NiPdSi4Ti2 (space group Pm); DFT-r2SCAN; ΔEf -0.44 eV/atom
CrCo2 (space group Cmcm); r2SCAN+rVV10 (remark: doubtful: a missing or small moment may come from starting with too little spin, or none); ΔEf 0.28 eV/atom
CKN (space group Cc), at 1 GPa; DFT-PBEsol; median photon energy of the optical transitions 9.848 eV
CO2 (space group P42/mnm), at 0.5 GPa; rVV10; electron effective mass m* 0.72 m₀
Ba2Sr2Zn (space group I4/mmm), +0.75% uniaxial strain along [100]; AM05; mean density of states in a window of roughly ±0.2 eV centred on EF 0.962 states/eV per atom; elastic strain energy 0.044 meV atom⁻¹; uniaxial tensile stress (negative in compression) 0.167 GPa
Pt2Se5Te3Zr2 (space group Pm), +0.8% uniaxial strain along [010]; BEEF-vdW; elastic strain energy 0.474 meV atom⁻¹; uniaxial tensile stress (negative in compression) 0.678 GPa
CN2Zr3 (space group P-6m2); WC; mean density of states in a window of roughly ±0.4 eV centred on EF 0.268 states/eV per atom
AlCu3In2Rh6 (space group C2/m); DFT-PBEsol; elastic Debye temperature θD 351.4 K
ordered Zn0.5Hg0.5S (space group P21/m); HSEsol; calculated minimum direct band gap 1.656 eV; harmonic mean of the directional hole effective masses 0.384 m₀
CSn (space group P21/m), at 2.5 GPa; DFT-r2SCAN; calculated bandgap energy 0.00 eV
HfS6Se2Sn3 (space group P3m1), +3% biaxial strain in the (10-10) plane; PET-OMAD-S+D3(BJ) (machine-learned potential); elastic strain energy 9.975 meV atom⁻¹; half-trace of the in-plane stress tensor (compression negative) 2.299 GPa
GePt3SiTi (space group P-6m2); PBEsol+SOC; mean density of states in a window of roughly ±0.2 eV centred on EF 0.630 states/eV per atom; largest atomic spin magnetic moment 0.301 Bohr magnetons; largest orbital moment magnitude on any atom 0.027 Bohr magnetons
Hg2Te3Zn (space group I4/mmm); DFT-PBEsol (remark: without LO-TO splitting); highest Γ-point phonon frequency 117 cm⁻¹
C5H8S3 (space group C2/c); HSE06+D3; density 1.403 g/cm3; avg. NN distance rNN 1.238 Å; lattice parameter a 11.61 Å; unit cell dimension b 7.744 Å; cell parameter along the c axis 9.099 Å; lattice angle β of the conventional cell 108.0 deg
Bi2O6Sr (space group P-31m), +3% uniaxial strain along [11-20]; DFT-r2SCAN; cell parameter along the c axis 5.317 Å; density 6.842 g/cm3; avg. NN distance rNN 2.165 Å; shortest center-to-vertex distance in the O coordination polyhedron 2.114 Å; maximum first-shell bond length around oxygen 2.143 Å; ⟨ε⊥⟩ -1.138 % [experimental value: unstrained Bi2O6Sr (P-31m): a = 5.541, c = 5.34 Å (diffraction)]
BiLu2Sb (space group R-3m); optB88-vdW; mean density of states in a window of roughly ±0.2 eV centred on EF 0.146 states/eV per atom